Calculated properties

According to DFT (r2SCAN), the La-Hf compound La₄Hf₃ (I4/mmm, #139) has a lattice constant a of 3.331 Å, a lattice constant c of 37.75 Å, a density of 8.653 g/cm³, a mean distance to the nearest neighbour of 3.260 Å and a mean distance from La to its 12 nearest neighbours of 3.620 Å.
At the DFT (LDA) level, a substitutional Al impurity at the Si site (Al_Si) in V₃C₂Si (P6₃/mmc, #194) (1 in 8) shows a density of states within about 0.4 eV of the Fermi level of 0.669 states/eV per atom.
At the DFT (PBEsol) level, barium strontium tin oxide (BaSrSnO₄) (Cmc2₁, #36) shows a calculated band gap of 2.8 eV.
According to DFT (PBEsol), scandium zirconium phosphide (Sc₅ZrP₆) (C2/m, #12) (remark: without LO-TO splitting) has a top optical phonon of 354 cm-1.
At the optB88-vdW level, lithium iodide (LiI) (P6₃mc, #186) shows a volume of 34 Å³/atom. In experiments on LiI (Fm-3m), the volume is 27.00 Å³/atom (diffraction).
At the DFT (r2SCAN) level, a neutral Al vacancy (V_Al) (site 3 of 3) in indium gallium aluminum antimonide (InGa₃Al₃Sb₇) (P1, #1) (28-atom cell) shows a mean outward shift of the defect site's first shell of neighbours of -0.284 Å and a largest shift of a host atom of 0.596 Å.
According to HSEsol, ordered Hf₀.₅Ti₀.₅W₇ (Cmmm, #65) has a density of states within about 0.4 eV of the Fermi level of 0.389 states/eV per atom.
At the r2SCAN+D3(BJ) level, Mg4Au2Zn (R-3m) shows a density of states within about 0.4 eV of the Fermi level of 0.292 states/eV per atom.
According to rVV10, a sheet of Ti2SnPtSe8 (C2/m) (2 layers) has a work function of 5.6 eV.
According to DFT (r2SCAN), the (1 0 0) face of Zr-Ir-Pt-Zn compound ZrIrPtZn (I4̄m2, #119) (8.2 Å film) has a surface energy of 2.2 J/m2.
According to hybrid DFT (HSE06), the (100) surface of YTiNbIr2 (I-4m2) (6.5 Å film) has a calculated band gap of 0.0 eV.
At the GAM level, a substitutional Y impurity at the Zr site (Y_Zr) (site 1 of 4) in zirconium telluride (Zr₅Te₆) (P3̄m1, #164) (1 in 15) (remark: doubtful: it includes the strain energy of another functional's geometry) shows a substitution energy of -0.2 eV.
According to TM, the (0 1 0) face of aluminum antimonide (AlSb) (Cm, #8) (9.6 Å film) (remark: doubtful: it includes the strain energy of another functional's geometry) has a surface energy of 0.5 J/m2.
At the DFT (r2SCAN) level, a substitutional Ru impurity at the Sn site (Ru_Sn) in tin sulfide (SnS₂) (I4₁/amd, #141) (1 in 8) shows a substitution energy of 0.7 eV.
At the GFN1-xTB (tight binding) level, indium arsenide (InAs) (P4₂/mnm, #136) shows a volume of 30 Å³/atom. Experimentally, InAs (F-43m) has a volume of 27.79 Å³/atom (diffraction).
At the DFT (PBEsol) level, Mn₅B₂Ga (I4/mcm, #140) shows a net moment of 0.9 μB/atom.
At the DFT (r2SCAN) level, a substitutional Sr impurity at the Ba site (Sr_Ba) in barium gold antimonide (Ba₂AuSb) (P4/mmm, #123) (12.5% Sr) shows a density of states within about 0.4 eV of the Fermi level of 0.335 states/eV per atom.
According to hybrid DFT (HSE06), a substitutional I impurity at the Se site (I_Se) (site 1 of 3) in Cs₂GeSe₃ (C2/m, #12) (1 in 18) has a calculated widest gap near the Fermi level of 1.503 eV, a calculated gap between filled and empty levels of 0.687 eV, a net spin moment of the cell of 1 μB and a largest spin moment on one atom of 0.123 μB.
According to DFT (LDA), ruthenium osmium phosphide (RuOs₂P₁₂) (P1̄, #2) has a mean electron mass of 0.49 m_e.
At the HSE06+SOC level, KNaTeBr6 (P312) shows a calculated widest gap near the Fermi level of 2.914 eV and a calculated gap between filled and empty levels of 2.914 eV.
At the DFT (r2SCAN) level, a substitutional C impurity at the N site (C_N) (site 7 of 8) in zirconium tantalum niobium nitride (ZrTa₄Nb₃N₈) (P3m1, #156) (12.5% C) shows a lattice constant a of 2.995 Å, a lattice constant c of 22.30 Å, a mean distance from the doped site to its 6 nearest neighbours of 2.189 Å and a change in volume per atom of 0.564 %.
At the DFT (r2SCAN) level, the Mg-Hf-Ag compound Mg₅HfAg₄ (P4/mmm, #123) shows a density of states within about 0.2 eV of the Fermi level of 0.444 states/eV per atom.
According to DFT (PBEsol), a (100) thin film of Lu-Zn-Sn compound LuZnSn₂ (about 8 Å thick) has a lattice constant a of 4.261 Å, a lattice constant b of 9.507 Å, a mean distance to the nearest neighbour of 2.842 Å and a height between the outermost atoms of 6.806 Å.
At the r2SCAN+rVV10 level, a neutral Ag-on-Cr antisite in CrAg7 (Fm-3m) (32-atom cell) shows a density of states within about 0.4 eV of the Fermi level of 0.283 states/eV per atom, a spin polarisation near the Fermi level of -4.52 %, a net spin moment of the cell of 13.5 μB and a largest spin moment on one atom of 4.153 μB.